{"formula": "trigonal Te", "sg": "P3_121", "case": "Cl in an interstitial position (Cl_{i})", "xc": "the study of a defect (r²SCAN+rVV10, against HSE06's band edges)", "defect formation enthalpy at mid-gap EF under the growth conditions most favourable to the defect [eV]": 1.89, "interstitial formation energy at mid-gap (elemental reference) [eV]": 0.69}
{"formula": "AgCaF5", "sg": "P-1", "xc": "DFT-r2SCAN", "volume [A^3/atom]": 16.2}
{"formula": "Mo6Gd3SbO24", "sg": "P1", "xc": "DFT-r2SCAN", "bulk modulus K [GPa]": 61}
{"formula": "Pt3La2Si", "sg": "Pmc2_1", "xc": "DFT-r2SCAN", "G [GPa]": 29, "modulus of elasticity [GPa]": 80}
{"formula": "MoBa2O3F4", "sg": "Cc", "xc": "DFT-r2SCAN", "ε_elec from r2SCAN": 3.10}
{"formula": "zincochromite (Cr2ZnO4)", "xc": "r²SCAN+rVV10", "site magnetic moment (max.) [Bohr magnetons]": 2.40, "magnetization [T]": 0.00, "ferromagnetic stabilization energy relative to the lowest competing magnetic order [meV per magnetic atom]": -41}
{"formula": "SnZnAg2Te4", "sg": "I-4", "xc": "DFT-HSE06", "calculated direct band gap [eV]": 0.88, "calculated band gap including spin-orbit coupling [eV]": 0.65}
{"formula": "SrSbS2F", "sg": "P4/nmm", "xc": "HSE06+D3", "heat of formation [eV per atom]": -1.91}
{"formula": "Ti3Sc4O12", "sg": "P-1", "xc": "DFT-HSE06", "calculated Eg [eV]": 4.45}
{"formula": "BaTm2Se4", "sg": "Pnma", "xc": "DFT-HSE06", "remark": "4f levels left out", "calculated Eg [eV]": 2.15}
{"formula": "V2O5", "sg": "Pnma", "xc": "r²SCAN+rVV10", "heat of formation [eV per atom]": -2.50, "expt.": "V2O5 (Pmmn): formation enthalpy -373 kcal/mol (298 K)"}
{"formula": "Al4CoNd", "sg": "Pmma", "xc": "DFT-r2SCAN", "remark": "4f moments left out", "magnetic moment per atom [μ_B/atom]": 0.00}
{"formula": "InCu3Te4", "sg": "P-4m2", "case": "neutral In vacancy (V_{In})", "xc": "DFT-r2SCAN", "total magnetic moment difference (cell with one vacancy minus perfect cell) [Bohr magnetons]": 0.00}
{"formula": "AlInHgO4", "sg": "Imma", "xc": "DFT-r2SCAN", "volume [A^3/atom]": 12.3}
{"formula": "Ti5C4O", "sg": "R-3m", "case": "(10-17) facet", "xc": "DFT-r2SCAN", "WF [eV]": 3.83}
{"formula": "Li2C2H2N10·3H2O", "sg": "P-1", "xc": "r²SCAN+D4", "bulk modulus K [GPa]": 30}
{"formula": "SrLiAs", "sg": "Pnma", "case": "(210) facet", "xc": "DFT-r2SCAN", "E_surf [J m-2]": 0.71}
{"formula": "Pd4Sr3As4", "sg": "Pmmm", "case": "neutral Sr vacancy (V_{Sr})", "xc": "DFT-r2SCAN", "total magnetic moment difference (cell with one vacancy minus perfect cell) [Bohr magnetons]": 0.00}
{"formula": "As16S17", "sg": "P2", "xc": "r²SCAN+rVV10", "heat of formation [eV per atom]": -0.14}
{"formula": "zeta-Zn13Mn", "case": "(100) facet", "xc": "DFT-r2SCAN", "remark": "perhaps lowered by a distortion", "E_surf [J m-2]": 0.85}
{"formula": "Pt3Ge2", "sg": "Cmcm", "case": "(110) facet", "xc": "BEEF-vdW, on RPBE's structures", "E_ads of CO (BEEF-vdW) [eV]": -0.75}
{"formula": "Cd3Li", "sg": "P6_3/mmc", "case": "(10-10) facet", "xc": "DFT-r2SCAN", "energy of hydrogen adsorption with the regularized-restored SCAN (r²SCAN) functional [eV]": 0.19, "energy of sulfur adsorption with the regularized-restored SCAN (r²SCAN) functional [eV]": -1.26, "difference in adsorption energies (H minus S) at the r²SCAN level [eV]": 1.44}
{"formula": "Al3Pt2La", "sg": "P6/mmm", "case": "(11-20) facet", "xc": "DFT-r2SCAN", "WF [eV]": 3.92}
{"formula": "CrUO4", "sg": "Pbcn", "case": "(001) surface", "xc": "DFT-r2SCAN", "E_surf [J m-2]": 1.39}
{"formula": "Ti3O5", "sg": "C2/m", "case": "(001) facet", "xc": "RPBE", "RPBE-calculated hydrogen adsorption energy ΔE_H* [eV]": 0.357}
{"formula": "WDyO4", "sg": "P2/c", "case": "(11-1) facet", "xc": "r²SCAN+rVV10", "remark": "4f levels left out", "E_vac − E_CBM (semilocal DFT) [eV]": 3.63, "semi-local DFT ionization potential (IP) [eV]": 4.00}
{"formula": "Al2Mg3N4", "sg": "C2/c", "xc": "DD-r²SCANH", "bandgap difference (lowest direct − fundamental, DD-r2SCANH) [eV]": 0.00}
{"formula": "TiCr7O12", "sg": "P1", "xc": "DFT-r2SCAN", "volume [A^3/atom]": 9.8}
{"formula": "Ga8Ba8O19", "sg": "C2/m", "xc": "DFT-HSE06", "magnetic moment per atom [μ_B/atom]": 0.00}
{"formula": "ZnCu2SiTeSe3", "sg": "P1", "case": "(023) facet", "xc": "r²SCAN+rVV10", "semi-local DFT ionization potential (IP) [eV]": 5.30, "E_vac − E_CBM (semilocal DFT) [eV]": 4.08}
{"formula": "InLu2", "sg": "P6_3/mmc", "case": "(21-30) facet", "xc": "DFT-r2SCAN", "WF [eV]": 3.56}
{"formula": "YLiSiO4", "sg": "Pnma", "xc": "PBEsol ΔSCF, scaled to measurement", "predicted lowest Ce³⁺ 4f → 5d excitation energy [eV]": 3.57}